Calculated properties

compound & space group & case & theory & remark & result & experiment \\
\hline
Nb2WVC4 & P3m1 & - & r2SCAN+SOC & - & DOS near E$_F$ (about ±0.2 eV) 0.704 states/eV per atom & - \\
Zn$_2$GeO$_4$ & Imma & on the lattice of Zn2SiO4 & r2SCAN & - & low-frequency dielectric constant 10.5 & unstrained Zn2GeO4 (R-3): static permittivity 7.02 (polycrystal, infrared dispersion analysis) \\
MgYCu2 & Fm-3m & - & r2SCAN & - & bulk elastic modulus 75 GPa & - \\
V$_8$Rh & I4/mmm & - & HSE06 & - & DOS near E$_F$ (about ±0.2 eV) 0.815 states/eV per atom & - \\
BaCu$_2$O$_2$ & I4$_1$/amd & at 3 GPa & PBEsol & - & lowest q = 0 optical phonon frequency ν$_{opt}$ (minus sign if imaginary) 38.17 1/cm; κ$_l$,avg (300 K) 2.434 W/m-K; lattice thermal conductivity perpendicular to the c axis at 300 K 2.684 W/m-K; c-axis component of the lattice thermal conductivity tensor at 300 K 1.932 W/m-K; isotopically pure lattice thermal conductivity κ$_{pure}$ at 300 K, averaged over x, y and z 2.441 W/m-K & - \\
TaIrGe & F-43m & +2% biaxial strain in the (110) plane & HSE06 & - & theoretical smallest valence-to-conduction band gap at the same k-point 2.160 eV & - \\
LaNbO$_4$ & I4$_1$/a & - & r2SCAN+rVV10 & - & ΔE$_f$ -3.47 eV per atom & - \\
CdZn$_3$S$_3$Te & Cm & -1.5% uniaxial strain along [100] & Stillinger-Weber (force field) & without LO-TO splitting & highest-frequency Γ mode without LO–TO splitting 438 1/cm & - \\
B$_2$GaAl$_2$N$_5$ & I-4m2 & - & r2SCAN & - & volume per atom 8.7 A^3/atom & - \\
PtTiNb$_2$S$_8$ & P3m1 & +2.4% biaxial strain in the (0001) plane & GFN1-xTB (tight binding) & doubtful: it relaxed to a cell whose proportions differ from the given one's by over 8% & volume per atom 16.7 A^3/atom & - \\
MnCoNi$_{10}$ & C2/m & - & PBEsol+DMFT & - & maximum long-time d-shell magnetic moment in the paramagnetic phase 3.537 Bohr magnetons; instantaneous d-shell moment (maximum over sites) 3.696 Bohr magnetons & - \\
Sc$_2$RhZn & P4/mmm & - & r2SCAN & - & intrinsic resistivity at 300 K 16.0 uOhm cm & - \\